Crystal, Symmetry, Case, Method, Remark, Result, expt.
Au6 Cd1 Mn1, No. 12, -, PBEsol, -, density of states N(E) averaged over approximately EF ± 0.2 eV 0.375 states/eV per atom; spin polarization around the Fermi energy -21.44 %; maximum local spin moment 3.994 μB, -
Ta4 Zr1, No. 87, -, EAM (force field), without LO-TO splitting, top zone-centre optical mode 185 cm^-1, -
V2CS, P63/mmc, -, PBEsol, -, V/N 10.9 Å3/atom, -
B1 Pt6 Ti2, No. 225, in the Ti₂Co₆B lattice, r2SCAN, -, reflectance at 589 nm 48.24 %; refractive index at 589 nm 3.866; extinction coefficient κ (λ = 589 nm) 2.490; refractive index at 193 nm 1.516; extinction coefficient κ (λ = 193 nm) 2.603, -
Al5 Pt2 Ti1, No. 139, -, r2SCAN, -, lattice parameter a 4.035 angstrom; c-axis lattice parameter 14.87 angstrom; ρ_calc 7.861 g/cm3; average nearest-neighbor distance 2.599 angstrom; shortest center-to-vertex distance in the Pt coordination polyhedron 2.523 angstrom; distance from Pt to its farthest first-shell neighbor 2.887 angstrom, -
Ag1 Ir1 Ni1 Rh1, No. 35, -, PBEsol, -, calculated band-gap energy 0.00 eV, -
Cr1 Cs1 S2, No. 71, NM calculation, TM, -, density of states N(E) averaged over approximately EF ± 0.4 eV 0.856 states/eV per atom, -
ordered Mg₀.₂₅Zn₀.₇₅Co, No. 123, -, r2SCAN, -, density of states N(E) averaged over approximately EF ± 0.2 eV 0.702 states/eV per atom; spin polarization around the Fermi energy -58.36 %; maximum local spin moment 1.711 μB, -
SiO2, P6222, -, evGW@r²SCAN, -, calculated band-gap energy 9.73 eV, "SiO2 (amorphous, fused silica): band gap 9.0 eV (298 K)"
Eu1 Mg5, No. 65, -, r2SCAN, not the ground state, net magnetization 1.23 Bohr magnetons per atom, -
Cl1 Se1 Y1, No. 59, -, r²SCAN+D3(BJ), doubtful, hole effective mass (harmonic mean over directions) 0.723 m₀, -
C2 K1 O2 Rb1, No. 63, -, LDA, -, me* 0.64 m₀, -
C28 F14 S2, No. 2, -, rVV10, -, V/N 12.0 Å3/atom, -
β-MoGe2, I4/mmm, +3% uniaxial strain along [100], PBEsol, -, V/N 15.1 Å3/atom, unstrained MoGe2 (Pnma): volume 15.65 Å³/atom (diffraction)
Co3 Ni2 Pd1 Pt2, No. 47, -, PBEsol, -, V/N 12.2 Å3/atom, -
Be2 Hg2 S3 Te1, No. 8, -, r2SCAN, -, photon energy at which the absorption coefficient reaches 10 μm⁻¹ 2.550 eV; reflectance at 589 nm 26.29 %; refractive index at 589 nm 3.080; extinction coefficient κ (λ = 589 nm) 0.260; refractive index at 193 nm 2.332; extinction coefficient κ (λ = 193 nm) 1.852, -